DFT results

[PET-OMat-S (machine-learned potential)] GeTiO₄ [F-43m, no. 216]: V/N = 23.1 Å³ per atom
[r2SCAN] In4Ga3AlN8 [P3m1], -1% biaxial strain in the (11-20) plane: ΔE vs. the undeformed cell = 2.760 meV atom⁻¹, mean in-plane stress σ∥ (positive = tensile) = -3.066 GPa
[PET-OMat-S (machine-learned potential)] CuPt-type AgPt: Debye temperature ΘD from the average sound velocity = 250.6 K
[PET-OMAD-S (machine-learned potential)] ordered Hf₀.₂₅Ti₀.₇₅Si₀.₇₅Ge₀.₂₅ [Pm, no. 6]: lowest ω_opt(Γ) (< 0 if imaginary) = 121.7 cm⁻¹
[SevenNet-0 (machine-learned potential)] WVS4, sheet, +0.8% biaxial strain in its plane: ΔE vs. the undeformed cell = 1.691 meV atom⁻¹, mean in-plane 2D stress (positive = tensile) = 1.157 N/m
[PBE] fluorite-type CoSi2 [Fm-3m], at 3 GPa: lowest ω_opt(Γ) (< 0 if imaginary) = 339.4 cm⁻¹
[PBEsol] zirconium silicon sulfide [P4/nmm, no. 129], +1.2% (001) biaxial strain (remark: without LO-TO splitting): top zone-centre optical mode = 348 cm⁻¹ [expt.: unstrained ZrSiS (tetragonal PbFCl-type, P4/nmm): highest zone-centre phonon = 347 cm⁻¹ (single crystal, 300 K, Raman spectroscopy)]
[PBEsol] SrCd4S5 [R-3m], at 1.5 GPa: lattice constant a = 3.897 Å, lattice constant c = 46.95 Å, volumetric mass density = 5.629 g cm⁻³, mean NN distance = 2.720 Å, shortest S–neighbor distance in the first coordination shell = 2.689 Å, maximum first-shell bond length around sulfur = 2.885 Å